First-principles data

Within DFT (r2SCAN), InNa3Se2 [Pmmm] (remark: doubtful: the k-mesh, or the interpolation on it, may be too coarse) is found to have a lattice constant b of 5.424 angstrom, a ρ_calc of 3.005 g/cm^3, an avg. NN distance r_NN of 2.774 angstrom and a shortest Se nearest-neighbour distance of 2.712 angstrom.

Experimentally, Ga0.5Al1.5O3 (alloy, R-3c) has a band gap of 7.88 eV (film, XPS energy-loss onset). Within DFT (PBE), rhombohedral ordered Ga0.5Al1.5O3 [R3] (in the ScAl3O6 lattice) is found to have a computed direct band gap of 4.390 eV.

A two-dimensional (2D) nanosheet of ordered TiSiS2Te0.5Se1.5 was studied in DFT (PBE), where its computed energy band gap equals 0.00 eV.

trigonal ordered ScTeCl0.5I0.5 [P3m1] was studied in GW (G0W0@PBEsol), where its computed energy band gap equals 1.89 eV.

rhombohedral Bi2FeO6Sc [R3] (-1% biaxial strain parallel to (0001)) was studied in DFT (r2SCAN) (remark: not the ground state), where its magnetization M equals 0.50 Bohr magnetons per atom.

trigonal ordered Mg0.5Zn0.5Se [P3m1] (+0.8% biaxial strain parallel to (0001)) was studied in DFT (PBEsol), where its lattice strain perpendicular to the (0001) planes equals -0.607 %.

Within optB88-vdW, hexagonal MoSeTe [P-6m2] (P-6m2 chemical order, 0% hetero-pairs) is found to have a computed energy band gap of 0.46 eV.

KLuSeTe [Pmm2] was studied in DFT (PBE) (remark: doubtful), where its reciprocal of the direction-averaged inverse hole effective mass equals 0.889 mₑ.